Calculated properties

Q: What does PBEsol give for Mo2Ta (I4/mmm, tetragonal) (keeping the WMo2 lattice)?
A: The K0 is 300 GPa.

Q: What does r2SCAN give for TiAl3-type Ga3Ta?
A: The K0 is 142 GPa.

Task: estimate the PET-OMAD-S (machine-learned potential) result for Ni4Sn4Ti3Zr (P-43m, cubic).
Answer: K0 128 GPa

Q: What does PBEsol give for zinc-blende ZnS (F-43m) (-1% biaxial strain in the (001) plane)?
A: The K0 is 83 GPa.
Experimentally, unstrained ZnS (sphalerite, F-43m) has a bulk modulus of 75.2 GPa (adiabatic).

Task: estimate the PBE result for BaPb2As2 (P-3m1).
Answer: K0 33 GPa

Q: What does PET-MAD-S 1.6 (machine-learned potential) give for PdAuSnSb (P3m1)?
A: The K0 is 76 GPa.

Q: What does PBEsol give for L10 AuCu (P4/mmm) (at 3 GPa)?
A: The K0 is 187 GPa.
Experiment gives AuCu (alloy, Fm-3m) at ambient pressure a bulk modulus of 163 GPa ((C11+2C12)/3 from measured elastic constants).

Q: What does PBEsol give for In2AsN (P-4m2)?
A: The K0 is 83 GPa.

Task: estimate the PBEsol result for GeSi3 (P-4m2, tetragonal) (biaxially strained by +1.2% in the (110) plane).
Answer: K0 82 GPa

Q: What does PET-OMAD-S (machine-learned potential) give for STeW (F-43m, cubic)?
A: The K0 is 67 GPa.

Task: estimate the PBEsol result for Br4CsRb3 (Pm-3m, cubic).
Answer: K0 13 GPa

Task: estimate the PBEsol result for CuAu-ordered AlGaN2 (P-4m2, tetragonal) (biaxially strained by +0.5% in the (001) plane).
Answer: K0 192 GPa

Q: What does PBEsol give for cubic perovskite KO3Ta?
A: The K0 is 204 GPa.
As measured, it has a bulk modulus of 230 GPa.

Task: estimate the PET-MAD-S 1.6 (machine-learned potential) result for HfMo3N4 (P-6m2).
Answer: K0 268 GPa

Task: estimate the PET-OMAD-S (machine-learned potential) result for INa (Fm-3m, cubic) (at 1 GPa).
Answer: K0 21 GPa
Experiment gives INa (Fm-3m) at ambient pressure a bulk modulus of 16.1 GPa (295 K, average of room-temperature measurements in Landolt-Börnstein).

Q: What does PBEsol give for C2Hf2NTa (P-3m1, trigonal)?
A: The K0 is 293 GPa.

Q: What does LDA give for C2NbTa (P-3m1, trigonal)?
A: The K0 is 316 GPa.

Task: estimate the PBEsol result for AlAs2B (P-4m2, tetragonal).
Answer: K0 96 GPa

Task: estimate the PBEsol result for BeTe (F-43m) (at 2 GPa).
Answer: K0 69 GPa
In the lab, BeTe (zinc blende (B3), F-43m) at ambient pressure shows a bulk modulus of 66.8 GPa (powder, 300 K).

Task: estimate the PET-OMAD-S (machine-learned potential) result for MgTl2Y3 (P-3m1, trigonal).
Answer: K0 55 GPa

Q: What does PET-OMat-S (machine-learned potential) give for C2NbV (P-6m2, hexagonal)?
A: The K0 is 222 GPa.

Q: What does PET-OMAD-S (machine-learned potential) give for AsCu2 (P4/nmm, tetragonal)?
A: The K0 is 116 GPa.

Q: What does PBEsol give for zinc blende HgTe (at 8 GPa)?
A: The K0 is 80 GPa.
Measurements on HgTe (zincblende, F-43m) at ambient pressure find a bulk modulus of 42.3 GPa.

Task: estimate the PET-MAD-S 1.6 (machine-learned potential) result for NaSrSb (P-62m).
Answer: K0 30 GPa

Task: estimate the MACE-MPA-0 (machine-learned potential) result for MoN2Ti (P-6m2, hexagonal).
Answer: K0 347 GPa

Q: What does PBEsol give for BeTiSi (P63/mmc)?
A: The K0 is 143 GPa.

Q: What does PET-OMAD-S (machine-learned potential) give for rock salt SnTe?
A: The K0 is 44 GPa.
In experiments on it, the bulk modulus is 43.5 GPa (cubic, 300 K).

Task: estimate the PET-OMAD-S (machine-learned potential) result for AsCa2I (R-3m, rhombohedral).
Answer: K0 30 GPa

Q: What does PBEsol give for AlAs3GaIn (Imm2, orthorhombic)?
A: The K0 is 65 GPa.

Task: estimate the PBEsol result for w-InN (biaxially strained by -1.6% in the (0001) plane).
Answer: K0 148 GPa
Experiment gives unstrained InN (wurtzite, P63mc) a bulk modulus of 139 GPa (from measured elastic constants).

Task: estimate the PET-OMat-S (machine-learned potential) result for HfZrTi2N4 (Cmmm).
Answer: K0 261 GPa

Q: What does PET-OMAD-S (machine-learned potential) give for Cd4TeS3 (P-43m)?
A: The K0 is 53 GPa.